DFT results

Compound  Symmetry  System  Functional  Remark  Result  experimental value
C28H32CdO9  C2  -  r2SCAN+D4  doubtful: it includes the strain energy of another functional's geometry  ΔEf -0.4 eV/atom  -
ordered Ba3Mo0.5W0.5O6  R-3  (10-10) biaxial strain, ε∥ = +2%, ε⊥ = 0  DFT (PBEsol)  -  mean in-plane stress σ∥ (positive = tensile) 3.545 GPa  -
MoCoFe2  P4/mmm  -  RPA@PBEsol  doubtful: it includes the strain energy of another functional's geometry  ΔEf 0.1 eV/atom  -
FeS2I  C2/m  -  PBEsol+DMFT  -  maximum dynamically screened moment of a d shell in the paramagnetic state 0.596 Bohr magnetons; largest instantaneous d-shell magnetic moment 1.667 Bohr magnetons; quasiparticle mass enhancement 1.559  -
Cd2Zn5Te7  R3m  +1% biaxial strain in the (0001) plane  DFT (PBEsol)  -  total energy per atom referenced to zero strain 1.444 meV atom⁻¹; mean in-plane stress σ∥ (positive = tensile) 0.869 GPa  -
TaRh2  Cmmm  (100) biaxial strain, ε∥ = +1.5%, ε⊥ = 0  PET-MAD-S 1.6 (machine-learned potential)  -  total energy per atom referenced to zero strain 10.28 meV atom⁻¹; mean in-plane stress σ∥ (positive = tensile) 7.228 GPa  -
C6H10ClNPbS2  P-1  -  rVV10  doubtful: it relaxed to a cell whose proportions differ from the given one's by over 8%; without LO-TO splitting  top zone-centre optical mode 3065 cm-1  -
C10H24N2NiO6  C2  at 2 GPa  r2SCAN+rVV10  -  lowest zone-center optical phonon frequency (negative if imaginary) -55.41 cm-1  -
CoGeO3  R32  -  SevenNet-l3i5 (machine-learned potential)  -  bulk modulus 186 GPa  -
Ni2In  Cmcm  -  DFT (r2SCAN)  -  largest Ni–ligand distance in the first coordination shell 2.871 angstrom  -
VS2H  R3m  +1% [1-100] uniaxial strain  DFT (LDA)  -  calculated Eg^dir 1.958 eV  -
ordered Hf1.5Zr3Ti1.5FeSe2  P31m  under 3 GPa pressure  DFT (PBEsol)  -  mean atomic volume 17 Å³ per atom  -
NbAs (niobium monoarsenide)  Cmcm  -  DFT (r2SCAN)  -  lattice parameter a 3.491 angstrom; unit-cell parameter b 9.337 angstrom; c 12.67 angstrom; theoretical density 8.100 g/cm^3; average nearest-neighbor distance 2.610 angstrom  NbAs (tetragonal, I41md): density 7.93 g/cm³
YAu4Cu2  I4/mmm  -  DFT (PBEsol)  -  density of states within about 0.2 eV of the Fermi energy 0.527 states/eV per atom  -
W3Mo2N5  Cm  -1% biaxial strain in the (001) plane  DFT (LDA)  -  density of states within about 0.2 eV of the Fermi energy 0.521 states/eV per atom  -
Sc3CrHf3N8  R-3m  -  DFT (r2SCAN)  -  density of states within about 0.4 eV of the Fermi energy 0.229 states/eV per atom; spin polarisation in the vicinity of the Fermi level 69.30 %; maximum local spin moment 2.241 Bohr magnetons  -
ScCsSe2O8  P-3m1  -  hybrid DFT (HSE06)  -  calculated Eg^dir 5.811 eV; median optical transition energy 12.09 eV  -
CoAg  P2_1/m  -  PBEsol+DMFT  -  maximum dynamically screened moment of a d shell in the paramagnetic state 1.388 Bohr magnetons; largest instantaneous d-shell magnetic moment 1.774 Bohr magnetons; quasiparticle mass enhancement 4.869  -
shandite-type Ni3In2Se2  -  -0.5% [1-100] uniaxial strain  DFT (PBEsol)  -  mean atomic volume 17 Å³ per atom  -
V2PdCu  P4/mmm  +1.5% shear strain between [001] and [110]  AM05  -  calculated energy band gap 0.0 eV  -
Hf2FeCu  P4/mmm  -  DFT (PBEsol)  -  bulk modulus 160 GPa  -
CuPt-ordered GaP0.5As0.5  -  -  DFT (PBEsol)  -  calculated Eg^dir 0.954 eV  GaP0.5As0.5 (alloy, F-43m): smallest direct gap 2.04 eV (polycrystal, 1e+17 carriers per cm³, 300 K, electroreflectance)
PtNiAl2  Pm-3m  -  PET-OMat-S (machine-learned potential)  -  Hill-averaged shear modulus GH 40.85 GPa; Hill Young's modulus EH 113.5 GPa; max. Γ phonon freq. (computed cell) 350.0 cm-1; configurational energy (Fm-3m ordering taken as zero) 13.64 meV atom⁻¹; Hill-averaged Poisson ratio 0.389  -
Hf4TiAl3  Fmmm  +3% biaxial strain parallel to (001)  CHGNet 0.3.0 (machine-learned potential)  -  mean atomic volume 20 Å³ per atom  -
tetragonal zircon BiVO4  I41/amd  +2.4% biaxial strain in the (001) plane  PET-OMat-S (machine-learned potential)  -  mean atomic volume 15 Å³ per atom  unstrained BiVO4 (I41/amd): volume 14.63 Å³/atom (diffraction)
TlNiAlF6  P312  -  DD-RSH-CAM  -  maximum local spin moment 1.871 Bohr magnetons  -
LiZrIrSn  F-43m  -  DD-PBE0  -  calculated energy band gap 1.8 eV  -
AuCoS2  P2/c  -  hybrid DFT (HSE06)  -  mean atomic volume 17 Å³ per atom  -
Ti2Ni3Si4  P-3m1  -  RPA@r2SCAN  -  ΔEf -0.3 eV/atom  -
TiVIr6  P-6m2  under 5 GPa pressure  DFT (r2SCAN)  -  volumetric change -1.456 %  -
CuAu-I-type PtMn  -  -  DFT (PBEsol)  doubtful: the run may have ended in a false, metastable or unconverged electronic or spin state  mean atomic volume 14 Å³ per atom  volume 14.66 Å³/atom (diffraction)
Co3Pt  I4/mmm  -  MACE-MPA-0 (machine-learned potential)  without LO-TO splitting  top zone-centre optical mode 224 cm-1  -